Ga2Al2AsP3 (Fmm2), +2% [010] uniaxial strain; GGA-PBE; length of lattice vector a 7.869 angstrom; lattice parameter b 8.029 angstrom; cell parameter along the c axis 11.02 angstrom; theoretical density 3.448 g/cm3; mean nearest-neighbour distance 2.400 angstrom; shortest Ga nearest-neighbour distance 2.390 angstrom
RbScCo2F10 (Pmma); PBE+U; length of lattice vector a 7.772 angstrom; lattice parameter b 7.325 angstrom; cell parameter along the c axis 6.648 angstrom
L10 PtZn (P4/mmm), biaxially strained by -2.4% in the (001) plane; GGA-PBE; length of lattice vector a 2.806 angstrom; cell parameter along the c axis 3.659 angstrom; theoretical density 15.02 g/cm3; mean nearest-neighbour distance 2.699 angstrom; shortest Pt nearest-neighbour distance 2.699 angstrom; maximum first-shell Pt–neighbour separation r_max 2.806 angstrom; vs measured: unstrained PtZn (P4/mmm): a = 2.864, c = 3.51 Å (diffraction)
SrTi2SnO6 (P4/mmm); GGA-PBEsol; length of lattice vector a 3.895 angstrom; cell parameter along the c axis 7.797 angstrom; theoretical density 5.589 g/cm3; mean nearest-neighbour distance 2.107 angstrom
Cu2InAlS4 (I-4), biaxially strained by +2% in the (001) plane; GGA-PBE; length of lattice vector a 5.563 angstrom; cell parameter along the c axis 10.62 angstrom; theoretical density 4.011 g/cm3; mean nearest-neighbour distance 2.337 angstrom; shortest Cu nearest-neighbour distance 2.333 angstrom; maximum first-shell Cu–neighbour separation r_max 2.362 angstrom
MgZn3S3Te (P3m1), +3% [11-20] uniaxial strain; GGA-PBEsol; length of lattice vector a 3.964 angstrom; cell parameter along the c axis 12.88 angstrom; theoretical density 4.123 g/cm3; mean nearest-neighbour distance 2.376 angstrom; shortest Zn nearest-neighbour distance 2.307 angstrom; maximum first-shell Zn–neighbour separation r_max 2.625 angstrom
TeSe (P3221), biaxially strained by +1.6% in the (0001) plane; PBE+D3(BJ); length of lattice vector a 4.234 angstrom; cell parameter along the c axis 11.01 angstrom; theoretical density 6.023 g/cm3; mean nearest-neighbour distance 2.671 angstrom; shortest Te nearest-neighbour distance 2.671 angstrom; maximum first-shell Te–neighbour separation r_max 2.671 angstrom
Pt3SSe5 (R3), biaxially strained by -1.5% in the (0001) plane; PBE+D3(BJ); length of lattice vector a 6.377 angstrom; cell parameter along the c axis 14.78 angstrom; theoretical density 9.689 g/cm3; mean nearest-neighbour distance 2.463 angstrom; shortest Pt nearest-neighbour distance 2.408 angstrom; maximum first-shell Pt–neighbour separation r_max 2.517 angstrom